Calculated properties

trirutile CoSb2O6 by r²SCAN+U+rVV10 => average volume per atom 11.2 Å³ per atom; vs experimental value: volume 11.14 Å³/atom (diffraction)
NaCo2O4 (space group C2/m) by r²SCAN+U => average volume per atom 10.8 Å³ per atom
ordered Rb1.5K0.5S (space group P42/mcm) by r²SCAN+rVV10 => average volume per atom 36.9 Å³ per atom
CdS2O7 (space group P21/c) by r²SCAN => average volume per atom 16.6 Å³ per atom